Simulation summary

LDA run on NbN (Pm-3m) finished: V/N = 12.3 Å^3/atom [experiment: NbN (Fm-3m): volume = 10.50 Å³/atom (diffraction)]
PBEsol run on K2HgSnSe4 (I-42m), -3% biaxial strain in the (001) plane finished: V/N = 26.5 Å^3/atom [experiment: unstrained K2HgSnSe4 (I-42m): volume = 28.27 Å³/atom (diffraction)]
LDA run on Sc2NiZn (P4/mmm) finished: V/N = 15.9 Å^3/atom
PBEsol run on In₂Ga₃AlP₂As₄ (P1) finished: V/N = 23.4 Å^3/atom
LDA run on Y2ZnSb (Amm2) finished: V/N = 23.9 Å^3/atom
CHGNet 0.3.0 (machine-learned potential) run on L12 Pt₃Al, biaxial ε_∥ = -1.6%, (110) plane finished: V/N = 15.0 Å^3/atom
r²SCAN run on Cs2SeS2 (Cmc21) finished: V/N = 35.8 Å^3/atom
PBEsol run on La₃Te₂S (P3̄m1), under 2 GPa pressure finished: V/N = 28.9 Å^3/atom